How well do first-principles methods describe ullmannite-type NiSbSe?

Lattice constant a. Calculations give 6.028 Å with PBEsol. Experiment gives 6.087 Å (diffraction) and 6.09 Å.

Volume. Calculations give 18.25 Å³/atom with PBEsol, 19.22 Å³/atom with PBE, 18.9 Å³/atom with MACE-MPA-0 (machine-learned potential), 18.93 Å³/atom with r2SCAN and 18.66 Å³/atom with r2SCAN+rVV10. Measurements give 18.79 Å³/atom (diffraction).